Computed values

compound & symmetry & case & experimental value & method & remark & result \\
\hline
ZnLaYAl & F$\bar{4}$3m & - & - & MACE-MPA-0 (machine-learned potential) & - & lowest zone-centre optic mode frequency (negative when imaginary) 85.57 cm⁻¹ \\
potassium cyanide (KCN) & Pnma & - & - & LDA & - & calculated E$_g$^dir 5.490 eV \\
Ag$_3$Sc$_2$Au$_2$Zn & P$\bar{4}$m2 & - & - & GGA-PBEsol & without LO-TO splitting & highest-frequency Γ mode without LO–TO splitting 217 cm⁻¹ \\
Ir$_{10}$CoNi & I4/mmm & - & - & TASK & - & electronic DOS in a window of about ±0.4 eV centered on the Fermi energy 0.899 states/eV per atom; near-E$_F$ spin polarization -2.86 %; maximum spin magnetic moment on a single atom 2.267 Bohr magnetons \\
V$_2$Pd & P4/nmm & at 6 GPa & - & r²SCAN & - & electronic DOS in a window of about ±0.2 eV centered on the Fermi energy 0.838 states/eV per atom \\
Mg$_2$Ga$_2$O$_5$ & R3m & - & - & GGA-PBEsol & without LO-TO splitting & highest-frequency Γ mode without LO–TO splitting 673 cm⁻¹ \\
Nb2Ti2C3 & R3m & - & - & PET-OMAD-S (machine-learned potential) & - & compression modulus 214 GPa \\
Ga$_2$In$_2$As$_2$PSb & P2 & - & - & HSE & - & calculated bandgap energy 0.4 eV \\
TiIrAl$_3$ & P3m1 & - & - & GGA-PBEsol & - & (ρλ)_ab 19.70 10⁻¹⁶ Ω m²; ρλ figure of merit for c-axis transport 12.23 10⁻¹⁶ Ω m²; Voigt-Reuss-Hill Poisson ratio ν$_{VRH}$ 0.295; speed of sound (longitudinal, polycrystalline) 5.918 km/s; transverse wave speed c$_T$ in a polycrystalline solid 3.191 km/s; elastic Debye temperature θ$_D$ 414.8 K \\
ZrRh$_2$ & Fd$\bar{3}$m & - & - & TM & - & electronic DOS in a window of about ±0.2 eV centered on the Fermi energy 1.044 states/eV per atom \\
dimolybdenum carbide (Mo$_2$C) & R$\bar{3}$m & - & Mo2C (Pbcn): electron–phonon coupling constant = 0.51 (polycrystal, by McMillan's formula, inverted McMillan formula); Mo2C (hexagonal, P63/mmc): resistivity = 97.5 μΩ cm, resistivity = 41 μΩ cm (single crystal, along c, approximate, annealed at 2200 C for 4 h) & GGA-PBEsol & - & lowest zone-centre optic mode frequency (negative when imaginary) 165.5 cm⁻¹; e-ph resistivity at 300 K (I ∥ ab) 11.28 μΩ·cm; c-axis ρ$_e$-ph at 300 K 16.19 μΩ·cm; electron-phonon coupling parameter 0.457; mean free path of electrons at 300 K 6.551 nm \\
MgRuIrGa & F$\bar{4}$3m & on the lattice of MgRuIrSn & - & HSE & - & calculated bandgap energy 0.0 eV \\